First-principles data

1. Ce2Be10C7 (I4/mmm): PBE mean atomic volume 8.5 Å^3/atom
2. Be₂Zn₃O₅ (No. 4): PBE mean atomic volume 9.8 Å^3/atom
3. Co₂TeO₆ (No. 12): r2SCAN+U+rVV10 mean atomic volume 10.4 Å^3/atom
4. U₂Sc₂Li₇N₈ (No. 139): r²SCAN mean atomic volume 13.5 Å^3/atom
5. PdRb₂S₃ (No. 15): optB86b-vdW mean atomic volume 27.5 Å^3/atom
6. Ga₈CoHf₂ (No. 123): r²SCAN mean atomic volume 16.1 Å^3/atom
7. Sr4PCl5 (Immm): r²SCAN mean atomic volume 30.5 Å^3/atom
8. NiP (No. 14): PBE mean atomic volume 13.3 Å^3/atom [experiment: NiP (Pbca): volume = 12.72 Å³/atom (diffraction)]
9. C20Sb3O2F5 (P1): r2SCAN+rVV10 mean atomic volume 13.2 Å^3/atom
10. Li₅B₃O₄F₆ (No. 1): r²SCAN mean atomic volume 8.5 Å^3/atom
11. Fe₂Rb₂O₅ (No. 199): r2SCAN+U mean atomic volume 18.2 Å^3/atom
12. TaRb₂Cl₆ (No. 139): r2SCAN+rVV10 mean atomic volume 27.4 Å^3/atom
13. BaCO₃ (No. 11): PBE mean atomic volume 16.5 Å^3/atom [experiment: BaCO3 (Pnma): volume = 15.23 Å³/atom (298 K, diffraction)]
14. CoScH₆ (No. 166): PBEsol mean atomic volume 6.5 Å^3/atom
15. VRbF₃ (No. 194): r2SCAN+U mean atomic volume 16.5 Å^3/atom [experiment: VRbF3 (Pm-3m): volume = 14.63 Å³/atom (diffraction)]
16. LaRbS₂ (No. 166): r²SCAN mean atomic volume 30.9 Å^3/atom [experiment: volume = 30.54 Å³/atom (293 K, diffraction)]